First-principles data

CsAuF₆ (cesium hexafluoroaurate) (space group No. 148), -3% equibiaxial strain in (10-10), other strain components zero; DFT-r2SCAN; energy relative to the unstrained cell: 4.313 meV/atom; mean in-plane stress, positive in tension: -1.443 GPa
TiAl₂ (space group No. 180); rSCAN; density of states within about 0.2 eV of the Fermi level: 1.162 states/eV per atom
IrAgTe4 (space group P2/m), at 1 GPa; BLYP; density of states within about 0.2 eV of the Fermi level: 0.353 states/eV per atom
Au₃Ag₄ (space group No. 71); MACE-MPA-0 (machine-learned potential) (remark: without LO-TO splitting); top optical phonon: 137 cm-1
Sn₃Si₅GeC₃ (space group No. 8), +3% equibiaxial strain in (001), other strain components zero; DFT-PBEsol (remark: without LO-TO splitting); top optical phonon: 688 cm-1
IrCoZnGa (space group F-43m); DFT-PBEsol; elastic constant C44: 113.4 GPa; Poisson's ratio (Hill average): 0.326; longitudinal speed of sound in a polycrystal: 5.104 km/s; transverse speed of sound in a polycrystal: 2.594 km/s; elastic Debye temperature: 372.2 K
WSeTe (space group No. 12), -3% equibiaxial strain in (100), other strain components zero; r2SCAN+D3(BJ); lowest optical phonon at the zone centre (negative if imaginary): 105.0 cm⁻¹
GaAl₂N₃ (space group No. 186), P = 16 GPa; DFT-HSE06; theoretical band gap: 5.14 eV; vs measured: GaAl2N3 (alloy, P63mc): band gap 4.87 eV (film, optical transmittance and reflectance)